Q: What does DFT (PBEsol) give for IrCoSi2 in Pmc21?
A: The electronic density of states near the Fermi level (within about 0.4 eV) is 0.427 states/eV per atom.

Q: What does DFT (PBE) give for ZrCrN₂ in P4/mmm?
A: The density ρ is 6.521 g/cm3, the mean nearest-neighbor separation is 2.204 angstrom, the unit cell dimension a is 3.145 angstrom, the length of lattice vector c is 4.409 angstrom and the mean bond length at the Zr site for 6-fold coordination is 2.217 angstrom.

Q: What does DFT (PBE) give for HCdOCl in P6₃mc?
A: The electron effective mass m* is 0.31 m_0.

Task: estimate the r2SCAN meta-GGA result for HfZrW₂N₄ in P3̄m1 (1 + 1 superlattice).
Answer: calculated bandgap energy 0.00 eV

Q: What does DFT (PBEsol) give for scandium orthoaluminate in Cm?
A: The calculated bandgap energy is 3.93 eV.

Task: estimate the HSE06 hybrid DFT result for a 2D sheet of ordered GaSe₀.₅S₀.₅ (two layers, turned 180°, Se over S) (remark: doubtful).
Answer: ionization potential 6.59 eV

Q: What does DFT (PBEsol) give for CrNF in Cmmm?
A: The formation enthalpy is -1.04 eV per atom.

Task: estimate the DFT (PBEsol) result for Sn₄S₄SeTe₃ in Cm.
Answer: mean bond length at the Sn site for 6-fold coordination 2.745 angstrom

Task: estimate the PET-OMAD-S (machine-learned potential) result for IrPd in P4/mmm (1 + 1 superlattice).
Answer: shear modulus (VRH average) 126.8 GPa, E_VRH 330.0 GPa, Hill-averaged Poisson ratio 0.301, longitudinal acoustic velocity (polycrystalline average) 5.050 km s⁻¹, polycrystalline shear wave velocity 2.695 km s⁻¹ and Debye temperature Θ_D from the average sound velocity 370.1 K

Q: What does MS2 give for InGaPAs in Pm (remark: doubtful: the gap is so narrow that the bands may be inverted)?
A: The m_h* (harmonic average over directions) is 0.080 m_0.

Task: estimate the PET-MAD-S 1.6 (machine-learned potential) result for Al₂Ga₂SbAs₃ in P3m1 (2 + 2 superlattice).
Answer: shear modulus (VRH average) 37.04 GPa, E_VRH 92.85 GPa, elastic stiffness constant C11 115.4 GPa, elastic stiffness constant C12 42.16 GPa, elastic stiffness constant C13 27.92 GPa and elastic stiffness constant C33 138.5 GPa

Task: estimate the DFT (PBEsol) result for InAlGaN2Sb in Cm (1 + 1 superlattice).
Answer: mean bond length at the Ga site for 3-fold coordination 1.920 angstrom and mean bond length at the Al site for 3-fold coordination 1.866 angstrom

Task: estimate the WC result for HfTiGe2Si2 in P2 (2 + 2 superlattice).
Answer: calculated bandgap energy 0.00 eV

Q: What does DFT (PBE) give for MnCoRu2O6 in R3 (1 + 1 superlattice) (remark: not the ground state; doubtful)?
A: The magnetization M is 0.43 μ_B/atom.

Q: What does SevenNet-0+D3(BJ) (machine-learned potential) give for ordered Sc₀.₅Al₀.₅N in I4₁/amd?
A: The V/N is 9.9 Å^3/atom.

Task: estimate the r2SCAN meta-GGA result for NaAgIn₂Se₄ in Pc (2 + 2 superlattice).
Answer: density ρ 4.805 g/cm3, mean nearest-neighbor separation 2.629 angstrom, unit cell dimension a 7.312 angstrom, unit cell dimension b 9.001 angstrom, length of lattice vector c 7.338 angstrom and interaxial angle β in the conventional cell 104.5 degrees

Task: estimate the HSE06@PBE result for a 2D sheet of WSSe (two layers, turned 180°, S over a hollow).
Answer: calculated bandgap energy 1.58 eV

Q: What does RPBE give for HgZnSeTe in R3m (remark: doubtful: it includes the strain energy of another functional's geometry)?
A: The formation enthalpy is -0.25 eV per atom.

Task: estimate the PET-OMat-S (machine-learned potential) result for CoNiAgCuSn₄ in P2/m (1 + 1 superlattice).
Answer: formation enthalpy -0.06 eV per atom

Q: What does HSE06@PBE give for a 2D sheet of AsSbSe₂Te (remark: doubtful)?
A: The CBM depth below vacuum is 4.38 eV.

Q: What does TPSS give for CdMg₃Se₂S₂ in Cm (1 + 1 superlattice)?
A: The calculated bandgap energy is 2.38 eV.

Q: What does LDA (VWN) give for Sn4SSe3 in Pm?
A: The calculated bandgap energy is 0.53 eV.
As measured, Sn4SSe3 (alloy, Pnma) has a band gap of 0.99 eV (77 K).

Task: estimate the r2SCAN+D3(BJ) result for a 2D sheet of Bi₂SeTe₂ (two layers, turned 180°, Te over Te).
Answer: calculated bandgap energy 0.85 eV

Task: estimate the MACE-MPA-0 (machine-learned potential) result for Cu₄O₂SeS in P2 (1 + 1 superlattice) (remark: doubtful).
Answer: V/N 14.7 Å^3/atom